First-principles data

Within DFT (LDA), ordered Zr<sub>1.875</sub>Ti<sub>0.125</sub>Co (Imm2) is found to have a density of electronic states g(E) within roughly 0.4 eV on either side of the Fermi level of 1.166 states/eV per atom.
Within DFT (r2SCAN), BaNi<sub>2</sub>Ga<sub>2</sub>(100) (I4/mmm) (4.2 Å film) (remark: doubtful) is found to have a density of electronic states g(E) within roughly 0.2 eV on either side of the Fermi level of 0.687 states/eV per atom.
The (110) surface of Nb5Pd4As4 (I4/m) (7.4 Å film) was studied in hybrid DFT (HSE06), where its electron work function equals 4.2 eV.
Within PET-OMat-S (machine-learned potential), a neutral W vacancy defect (v<sub>W</sub>) (site 2 of 2) in ordered TaWS<sub>1.5</sub>Se<sub>2.5</sub> (P3m1) (48-atom cell, from the pure elements) (remark: doubtful: it includes the strain energy of another functional's geometry) is found to have a formation enthalpy of 4.8 eV.
Within PET-OMAD-S (machine-learned potential), a neutral Se vacancy defect (v<sub>Se</sub>) (site 7 of 7) in ordered HfSe<sub>1.75</sub>Te<sub>0.25</sub> (P3m1) (36-atom cell, from the pure elements) (remark: doubtful: it includes the strain energy of another functional's geometry) is found to have a formation enthalpy of 3.2 eV.
La3NbO7 (Cmcm) was studied in DFT (r2SCAN), where its length of lattice vector a equals 11.19 Å, its lattice parameter b equals 7.561 Å and its lattice parameter c equals 7.784 Å. In experiments on it, a = 11.167, b = 7.629, c = 7.753 Å (diffraction, on the paper's own axes).
Within DFT (PBEsol), ordered LaP<sub>0.2</sub>As<sub>0.8</sub> (Immm) is found to have a density of electronic states g(E) within roughly 0.2 eV on either side of the Fermi level of 0.118 states/eV per atom.
Within hybrid DFT (HSE06), a neutral Ge vacancy (10-fold site) in PdNi2Ge4 (R-3m) (28-atom cell) is found to have a density of electronic states g(E) within roughly 0.4 eV on either side of the Fermi level of 0.269 states/eV per atom.
A neutral In vacancy defect (v<sub>In</sub>) in Ti<sub>6</sub>InBi (Pm-3) (32-atom cell) was studied in hybrid DFT (HSE06), where its density of electronic states g(E) within roughly 0.4 eV on either side of the Fermi level equals 1.126 states/eV per atom.
K8Au2TeCl5 (Cmmm) (far pair) was studied in hybrid DFT (HSE06) (remark: doubtful: the cells may be in different spin or electronic states, so their differences needn't come from the stated change), where its computed largest E<sub>g</sub> near the Fermi energy equals 2.685 eV and its computed HOMO-LUMO energy gap ΔE<sub>HL</sub> equals 0.850 eV.
La4Se7S (P1) was studied in MS1 (remark: doubtful: it includes the strain energy of another functional's geometry), where its formation enthalpy equals -1.9 eV atom⁻¹.
The (001) surface of MnCo5Ga6 (Immm) (18.0 Å film) was studied in DFT (r2SCAN), where its surface energy equals 1.4 J m⁻².
Within DFT (PBEsol), CaPtSn(10-10) (P-62m) (6.4 Å film) is found to have an electron work function of 2.8 eV.
Within hybrid DFT (HSE06), the (10-11) surface of Mg6Pt2Ag (P-3m1) (14.4 Å film) is found to have an electron work function of 3.7 eV.
A slab model of the (001) surface of germanium dioxide (about 10 Å thick) was studied in SCAN+rVV10, where its electron affinity (EA) equals 5.6 eV.
Ti<sub>2</sub>Ge (P-62m) was studied in CHGNet 0.3.0 (machine-learned potential), where its volume per atom equals 16 Å^3/atom.
H substituting for O (site 1 of 4) in La3ScO6 (Cmc21) (1 in 24) was studied in RS-DDH, where its total spin magnetic moment of the cell equals 1 μ_B and its largest atomic spin magnetic moment equals 0.142 μ_B.
Ag substituting for Sn in ilmenite CdSnO3 (R-3) (12.5% Ag) was studied in DFT (LDA), where its total spin magnetic moment of the cell equals 1 μ_B and its largest atomic spin magnetic moment equals 0.276 μ_B.
Y<sub>2</sub>Pt<sub>6</sub>Al(001) (C2/m) (18.0 Å film) was studied in DFT (r2SCAN), where its electron work function equals 4.6 eV.
Ti<sub>3</sub>Rh<sub>4</sub>Au(10-10) (R-3m) (3.8 Å film) was studied in WC, where its electron work function equals 4.0 eV.
O substituting for N (O<sub>N</sub>) in YTaN<sub>2</sub> (R-3m) (1 in 14) was studied in optB88-vdW, where its density of electronic states g(E) within roughly 0.4 eV on either side of the Fermi level equals 0.338 states/eV per atom.
B substituting for Si in CdSiN2 (I-42d) (1 in 8) was studied in DFT (PBEsol), where its ΔE<sub>sub</sub> equals 3.3 eV.
Within DFT (r2SCAN), a neutral N-on-C antisite defect (N<sub>C</sub>) in Sc<sub>4</sub>CNSe<sub>2</sub> (P2/m) (32-atom cell) is found to have an average displacement of first-nearest-neighbor atoms away from the defect site of -0.003 Å and a maximum host-atom displacement Δr<sub>max</sub> of 0.022 Å.
Within DFT (r2SCAN), WNi<sub>2</sub>(10-10) (P6/mmm) (10.5 Å film) is found to have an electron work function of 4.9 eV.
Within WC, the (100) surface of Ti3Ge2 (P4/mbm) (6.7 Å film) is found to have a computed band-gap energy of 0.0 eV.
nickel carbide(11-20) (P6<sub>3</sub>22) (11.3 Å film) was studied in PET-OMat-S (machine-learned potential), where its surface energy equals 2.3 J m⁻².
Ca substituting for Mg (Ca<sub>Mg</sub>) in MgLaCuZn (F-43m) (1 in 8) was studied in N12, where its density of electronic states g(E) within roughly 0.4 eV on either side of the Fermi level equals 0.621 states/eV per atom.
The (001) surface of Co4PtNi8 (C2/m) (10.2 Å film) was studied in hybrid DFT (HSE06), where its electron work function equals 3.9 eV.
Within hybrid DFT (HSE06), N substituting for O (N<sub>O</sub>) (next to 1 Ti and 2 V) in TiVO<sub>4</sub> (I4<sub>1</sub>md) (1 in 24) is found to have a density of electronic states g(E) within roughly 0.4 eV on either side of the Fermi level of 0.000 states/eV per atom, a total spin magnetic moment of the cell of 5 μ_B and a largest atomic spin magnetic moment of 0.850 μ_B.
A neutral Sc vacancy defect (v<sub>Sc</sub>) (site 2 of 2) in ordered Sc<sub>0.8</sub>In<sub>0.2</sub>N (R-3m) (30-atom cell, from the pure elements) was studied in DFT (r2SCAN), where its formation enthalpy equals 9.9 eV.
A neutral Ag vacancy defect (v<sub>Ag</sub>) in KAgO<sub>2</sub> (Pmmm) (32-atom cell) was studied in mTASK, where its total spin magnetic moment of the cell equals 3 μ_B and its largest atomic spin magnetic moment equals 0.688 μ_B.
A neutral Pd vacancy defect (v<sub>Pd</sub>) (site 2 of 5) in Mg<sub>3</sub>Pd<sub>12</sub>Al (P4/mmm) (32-atom cell, from the pure elements) was studied in r²SCAN-L (remark: doubtful: it includes the strain energy of another functional's geometry), where its formation enthalpy equals 0.8 eV.